First-principles data

compound & space group & system & method & remark & result & measured \\
\hline
L12 AuCu$_3$ & - & - & r2SCAN meta-GGA & - & mean density of states in a window of roughly ±0.4 eV centred on E$_F$ 0.261 states/eV per atom & - \\
MgAg & R-3m & - & LAK & - & mean density of states in a window of roughly ±0.4 eV centred on E$_F$ 0.272 states/eV per atom & - \\
ordered GaSb$_{0.75}$P$_{0.25}$ & P$\bar{4}$3m & - & DFT-LDA & - & mean density of states in a window of roughly ±0.4 eV centred on E$_F$ 0.036 states/eV per atom; mixing energy relative to GaSb and GaP in the F$\bar{4}$3m structure 47.71 meV atom⁻¹ & - \\
Au & Im$\bar{3}$m & - & DFT-LDA & - & mean density of states in a window of roughly ±0.4 eV centred on E$_F$ 0.272 states/eV per atom & - \\
Ir6 Nb1 V1 & Fm$\bar{3}$m & - & r2SCAN meta-GGA & - & mean density of states in a window of roughly ±0.4 eV centred on E$_F$ 0.490 states/eV per atom & - \\
Al & I4/mmm & - & DFT-LDA & - & mean density of states in a window of roughly ±0.4 eV centred on E$_F$ 0.389 states/eV per atom & - \\
In1 Nb6 Sn1 & Pm$\bar{3}$ & - & AM05 & - & mean density of states in a window of roughly ±0.4 eV centred on E$_F$ 1.279 states/eV per atom & - \\
AgPt & P4/mmm & - & DFT (PBE) & - & mean density of states in a window of roughly ±0.4 eV centred on E$_F$ 0.713 states/eV per atom & - \\
Mg3ScB8 & P6/mmm & - & DFT-LDA & - & mean density of states in a window of roughly ±0.4 eV centred on E$_F$ 0.170 states/eV per atom & - \\
Hg1 Y1 & Pm$\bar{3}$m & - & DFT (PBEsol) & - & mean density of states in a window of roughly ±0.4 eV centred on E$_F$ 0.954 states/eV per atom; highest zone-center phonon frequency of the computed cell 151.9 cm-1 & - \\
Ga4 Sr1 & Fmmm & - & PBE+D4 & - & mean density of states in a window of roughly ±0.4 eV centred on E$_F$ 0.233 states/eV per atom & - \\
hexagonal VB$_2$ & - & - & DFT-LDA & - & mean density of states in a window of roughly ±0.4 eV centred on E$_F$ 0.377 states/eV per atom & - \\
D0c Pt$_3$Al & - & in the unit cell of Pt$_3$Ga & DFT-LDA & - & mean density of states in a window of roughly ±0.4 eV centred on E$_F$ 0.529 states/eV per atom & - \\
Mg4TlAg3 & Im-3m & - & r2SCAN meta-GGA & - & mean density of states in a window of roughly ±0.4 eV centred on E$_F$ 0.257 states/eV per atom; mixing energy relative to MgTl and MgAg in the Pm$\bar{3}$m structure 26.17 meV atom⁻¹ & - \\
Al1 Ru1 & R$\bar{3}$m & - & DFT (PBEsol) & - & mean density of states in a window of roughly ±0.4 eV centred on E$_F$ 0.729 states/eV per atom; G$_H$ 114.0 GPa; Hill Young's modulus E$_H$ 291.6 GPa; C$_{11}$ 385.2 GPa; C$_{12}$ 145.3 GPa; C$_{13}$ 130.1 GPa & Al1 Ru1 (Pm-3m): shear modulus 106 GPa (polycrystal, experimental column of Table 8), Young's modulus 267 GPa \\
beta-LiAl & - & - & r2SCAN meta-GGA & - & mean density of states in a window of roughly ±0.4 eV centred on E$_F$ 0.144 states/eV per atom; ħω_p (directional average) 2.515 eV; (ρλ)_avg over directions 42.05 10⁻¹⁶ Ω m² & - \\
Cr1 W3 & Fm$\bar{3}$m & - & DFT (PBEsol) & - & mean density of states in a window of roughly ±0.4 eV centred on E$_F$ 0.566 states/eV per atom; G$_H$ 143.2 GPa; Hill Young's modulus E$_H$ 372.1 GPa; highest zone-center phonon frequency of the computed cell 252.6 cm-1; alloy formation energy referenced to the Im$\bar{3}$m phases of chromium and tungsten 63.03 meV atom⁻¹; Poisson's ratio ν$_H$ in the Hill approximation 0.299 & - \\
ordered Hf$_{0.25}$Zr$_{0.75}$C & Pm$\bar{3}$m & - & DFT-LDA & - & mean density of states in a window of roughly ±0.4 eV centred on E$_F$ 0.156 states/eV per atom & - \\
ordered Mo$_3$Si$_{0.5}$Ge$_{0.5}$ & Pm$\bar{3}$ & - & r2SCAN meta-GGA & - & mean density of states in a window of roughly ±0.4 eV centred on E$_F$ 0.469 states/eV per atom; mixing energy relative to Mo$_3$Si and Mo$_3$Ge in the Pm$\bar{3}$n structure 1.818 meV atom⁻¹ & - \\
rock-salt TiC & Fm-3m & - & r2SCAN meta-GGA & - & mean density of states in a window of roughly ±0.4 eV centred on E$_F$ 0.139 states/eV per atom; ħω_p (directional average) 3.813 eV; (ρλ)_avg over directions 23.33 10⁻¹⁶ Ω m² & - \\
Be7 Mg1 & P$\bar{6}$m2 & - & r2SCAN+D4 & doubtful & mean density of states in a window of roughly ±0.4 eV centred on E$_F$ 0.094 states/eV per atom & - \\
cubic CoSe$_2$ & - & in the unit cell of RuSe$_2$ & DFT (PBEsol) & - & mean density of states in a window of roughly ±0.4 eV centred on E$_F$ 0.563 states/eV per atom; near-E$_F$ spin polarization 19.05 %; largest local magnetic moment (spin contribution) 0.822 μ_B & - \\
Ga2 N1 Sb1 & P$\bar{4}$m2 & - & rSCAN & - & mean density of states in a window of roughly ±0.4 eV centred on E$_F$ 0.397 states/eV per atom & - \\
LuRu & Pm-3m & - & rSCAN & - & mean density of states in a window of roughly ±0.4 eV centred on E$_F$ 0.885 states/eV per atom & - \\